DFT results

r2SCAN's bands with HSE06's correction to the gap (with spin-orbit coupling) predicts that stannum indium sulfide (In₄SnS₈) (R3m, rhombohedral) (temperature: 300, doping: 20) has a calculated signed energy gap Eg including SOC (negative for overlapping bands) of 1.32 eV.
HSE06, as a correction to r2SCAN gives the (100) surface of Ca2Zr3O8 (C2/m) a depth of the HSE06 conduction band minimum below the vacuum level of -0.05 eV and a HSE06-calculated ionization energy (IE) of 5.35 eV.
r2SCAN+rVV10 predicts that a (101̄0) slab of titanium aluminium carbide 312 (Ti₃AlC₂) (P6₃/mmc, hexagonal) has a work function Φ of 3.99 eV.
DFT-HSE06 predicts that Ge₇SiF₃₂ (I4̄3m, cubic) has a calculated electronic band gap of 7.96 eV.
DFT-r2SCAN gives ZrSi2 (P6422) a formation energy of -0.49 eV per atom. Experiment gives ZrSi2 (Cmcm) a formation enthalpy of -162 kJ/mol, or -0.559 eV/atom.
DFT-PBEsol gives CaTi₂SnO₆ (Amm2, orthorhombic) a magnetic moment of 0.00 μB/atom.
DFT-r2SCAN gives CaLaNi₂Si₂ (P3̄m1, trigonal) a magnetic moment of 0.00 μB/atom.
DFT-r2SCAN predicts that Ag₂CuAsS₄ (I4̄, tetragonal) has a hydrogenic donor binding energy of 11.8 meV, a hydrogenic donor radius of 48.9 angstrom and a static dielectric constant for point-charge screening of 12.5.
the Bethe-Salpeter equation (on r2SCAN's bands) predicts that GaAl3N4 (Pm) has a BSE binding energy of the lowest singlet exciton of 0.177 eV, an energy offset ΔE of the lowest optically bright exciton from the lowest singlet state of 0.000 meV, an energy spacing from the lowest singlet exciton (S1) to the first nondark one of 0.000 meV, a total oscillator strength of the lowest bright exciton of 0.47 per nm³ and a lowest bright exciton oscillator strength for optimally polarised light of 1.4 per nm³.
DFT-PBEsol gives a (112̄2) slab of ScHf (P6̄m2, hexagonal) a γ_surf of 1.78 J/m^2.
DFT-r2SCAN gives Hf₃ZrN₂ (C2/m, monoclinic) a magnetic moment of 0.00 μB/atom.
r2SCAN+rVV10 gives Mg3V2O8 (Cmce) a magnetic moment of 0.00 μB/atom.
DFT-r2SCAN gives Rb2Zr3Te6 (C2/m) a volumetric mass density of 5.16 g cm⁻³, an energy relative to competing phases of 1 meV/atom, a cohesive energy of the solid of 4.10 eV per atom and an electronic DOS g(EF) of 0.47 per eV per atom.
r2SCAN+rVV10 gives elemental selenium (Se) (R3̄, rhombohedral) a formation energy of 0.02 eV per atom. In experiments on Se (amorphous), the formation enthalpy is 1.2 kcal/mol (298 K, glassy).
DFT-r2SCAN gives CaAg₂S₂ (P3̄m1, trigonal) an average volume per atom of 20.7 A^3/atom.
HSE06 with spin-orbit coupling where it matters, at 300 K predicts that Cu₂CdGeTe₂S₂ (Fmm2, orthorhombic) (carriers: holes) has a density of states effective mass of holes calculated with the HSE06 hybrid functional of 0.51 mₑ.
rev-vdW-DF2 predicts that niobium triselenide (NbSe₃) (Cmcm, orthorhombic) has an average volume per atom of 21.4 A^3/atom. When NbSe3 (P21/m) is measured, the volume is 21.24 Å³/atom (diffraction).
DFT-r2SCAN predicts that a (213) slab of NaLa₈Ag₇O₁₆ (P1̄, triclinic) has a γ_surf of 0.57 J/m^2.
DFT-HSE06 gives Magnéli phase V₅O₉ a calculated minimum direct band gap of 0.82 eV. Experiment gives it a band gap of 0.2 eV.
r2SCAN+rVV10 predicts that Mg2PtAl (P63/mmc) has a B0 of 99 GPa.
DFT-HSE06 predicts that magnesium thiochromite (MgCr₂S₄) (C2/m, monoclinic) has a calculated electronic band gap of 2.16 eV.
r2SCAN+rVV10 gives Sc₂ZrN₂ (Immm, orthorhombic) a volumetric mass density of 4.93 g cm⁻³, an energy relative to competing phases of 70 meV/atom, a cohesive energy of the solid of 6.54 eV per atom and an electronic DOS g(EF) of 0.51 per eV per atom.
r2SCAN+rVV10 gives the (100) surface of half-Heusler YNiBi (F-43m) (no spin) (remark: may be polar) a γ_surf of 1.42 J/m^2.
DFT-r2SCAN gives a (111) slab of ReGe₂ (Pnma, orthorhombic) a work function Φ of 4.74 eV.
DFT-r2SCAN predicts that a (110) slab of Ag₁₆In₇B₈AsS₃₂ (I4̄, tetragonal) has a γ_surf of 0.29 J/m^2.
r2SCAN+rVV10, against HSE06's band edges gives Li vacancy in Li4Sr3Si2N6 (C2/m) an acceptor ionization energy ΔEA from the valence band edge of 0.30 eV and an energy separation between the deepest defect level and the nearest band edge of 0.30 eV.
DFT-r2SCAN predicts that HoAu3 (Pmmn) has a B0 of 118 GPa.
a learned potential, in random cells that it relaxed and DFT didn't gives Cu₃GaSe₄ (I4̄2m, tetragonal) (pair: Cu Ga) a MLFF-predicted energy of ordering for MLFF-relaxed structures not relaxed in DFT of 12 meV/atom.
DFT-r2SCAN predicts that a (101) slab of Zr₆Nb₆C₁₁ (C2/m, monoclinic) has a work function Φ of 3.51 eV.
DFT-r2SCAN predicts that Mg₁₇Zn₉NiO₂₇ (R3m, rhombohedral) has a shear modulus μ of 104 GPa and a Young's modulus of 260 GPa.
HSE06 with spin-orbit coupling where it matters, at 300 K predicts that BaAgTeF (P4/nmm, tetragonal) has a density of states effective mass of holes calculated with the HSE06 hybrid functional of 1.05 mₑ.
DFT-r2SCAN predicts that Nb15PbB16 (Cmm2) has a magnetic moment of 0.00 μB/atom.